Calculated properties

According to r2SCAN meta-GGA, tetragonal As3Si4TeV4 in P4mm, No. 99 has a net magnetization of 0.00 μB per atom.

At the r2SCAN meta-GGA level, orthorhombic GeIn2Pd5 in Pbam, No. 55 shows a shear modulus μ of 41 GPa and a Young's modulus E of 111 GPa.

According to r2SCAN meta-GGA, orthorhombic As2Cu3Mn in Pmma, No. 51 has an average volume per atom of 15.4 A^3/atom.

According to r²SCAN, against HSE06's band edges, interstitial hydrogen in cubic Ga5NaO8 in P4_332, No. 212 has a donor ionisation energy (E_C − E_D) of 0.22 eV, a defect acceptor level above the valence band edge of 4.17 eV, an energy separation between the deepest defect level and the nearest band edge of 0.22 eV and a defect formation energy of the +1 hydrogen interstitial at the valence band edge with respect to gaseous H2 of -1.86 eV.

According to r2SCAN meta-GGA, tetragonal Sb2Zr(112) surface in I4/mcm, No. 140 (slab: large) has a ΔE_F* (r2SCAN) of -1.88 eV.

According to HSE06 hybrid DFT, monoclinic Al5LiSb4Te2 in C2, No. 5 has a computed min. direct gap of 1.87 eV and a computed E_g^SOC of 1.62 eV.

According to a learned potential (on structures that it relaxed and DFT didn't), Sc2VO4 in P-1 (ion: Cu, by: interstitial, directions: 1) has a lowest barrier to long-range interstitial Cu migration from a machine-learned interatomic potential of 1.52 eV.

According to r2SCAN meta-GGA, triclinic Au4Ge3P5 in P1, No. 1 has an average volume per atom of 19.7 A^3/atom.

At the r2SCAN meta-GGA level, tetragonal C2Ta3W4 in I4/mmm, No. 139 shows a bulk modulus K of 293 GPa.

At the r2SCAN meta-GGA level, triclinic BiCuLa12Mg5O36Pt5 in P-1, No. 2 shows a net magnetization of 0.00 μB per atom.

According to r2SCAN meta-GGA, interstitial hydrogen in tetragonal Al8Re9Si10 in P4/nmm, No. 129 has a binding energy E_b of one inserted H atom of -1.66 eV, a V(host + one H atom) − V(host) of 3.2 Å3 and a net spin moment change of the simulation cell after inserting one hydrogen atom of 0.00 μB.

According to r²SCAN+rVV10, SrLa2GeTe2 in P-3m1 has a net magnetization of 0.00 μB per atom.

At the r²SCAN+rVV10 level, monoclinic Nb2SiTe4 in P2_1/c, No. 14 shows a ΔH_f of -0.56 eV per atom.

According to r2SCAN meta-GGA, tetragonal P2Pd2Y in I4/mmm, No. 139 has a bulk modulus K of 143 GPa.

At the r2SCAN meta-GGA level, rhombohedral Ga2Mg3O18Te4 in R32, No. 155 shows a ΔH_f of -1.72 eV per atom.

According to GGA-PBEsol, tetragonal AlZn2Zr(113) surface in P4/mmm, No. 123 has a WF of 3.93 eV.

At the r²SCAN+U level, hexagonal Be3CoCuO5 in P6_3mc, No. 186 shows a bulk modulus K of 215 GPa.

According to an optimally tuned hybrid (PBE-based, with a spin-orbit correction), tetragonal Be4CdTe5 in I-4m2, No. 119 has a computed E_g,dir − E_g,fund (OT hybrid functional) of 0.00 eV.

At the HSE06 hybrid DFT level, triclinic MgRu3Si4 in P-1, No. 2 shows a computed E_gap of 0.51 eV.

According to r2SCAN meta-GGA, Pt4BeZn3 in P4/mmm has a shear modulus μ of 79 GPa and a Young's modulus E of 210 GPa.

At the r2SCAN meta-GGA level, the (111) surface of NiSn2 in Fm-3m (slab: large) shows a ΔE_H* (r2SCAN) of 0.04 eV, a ΔE_CO* (r2SCAN) of -0.89 eV and an atomic hydrogen adsorption energy minus CO adsorption energy from the r²SCAN meta-GGA of 0.93 eV.

At the HSE06 hybrid DFT level, trigonal F2Mg5O4 in P-3m1, No. 164 shows a computed min. direct gap of 6.67 eV.

According to r2SCAN meta-GGA, orthorhombic Ba4Nb4O13Ti2 in Fmm2, No. 42 has a net magnetization of 0.00 μB per atom.

According to r²SCAN+rVV10, Cu2GeTeSe2 in Cc has a net magnetization of 0.00 μB per atom.

According to r2SCAN meta-GGA, monoclinic Si9Sn(001) surface in Cc, No. 9 (remark: may be polar) has a surface energy γ of 1.43 J/m^2.

At the r²SCAN+rVV10 level, cubic SbZnZr6 in Fm-3m, No. 225 shows an average energy of a set of vacancies of 1.73 eV.

At the r2SCAN meta-GGA level, orthorhombic BrCdI3InNa in Pnma, No. 62 shows a net magnetization of 0.00 μB per atom.

At the r2SCAN meta-GGA level, cubic AcAl2(100) surface in Fd-3m, No. 227 shows a WF of 2.94 eV.

At the r²SCANh level, monoclinic AsGe in C2/m, No. 12 shows a computed E_gap of 1.87 eV. Experiment gives AsGe (monoclinic layered, C2/m) a band gap of 0.8 eV (single crystal, 77 K, scanning tunnelling spectroscopy).

At the r2SCAN meta-GGA level, monoclinic AlRu15Zn2 in C2/m, No. 12 shows a bulk modulus K of 270 GPa.

At the r2SCAN meta-GGA level, the (212) surface of TiAuGa2 in P4/mmm shows a surface energy γ of 1.35 J/m^2.

According to r²SCANh, tetragonal Ba24O32RuThZr2 in P4/mmm, No. 123 has an average volume per atom of 21.1 A^3/atom.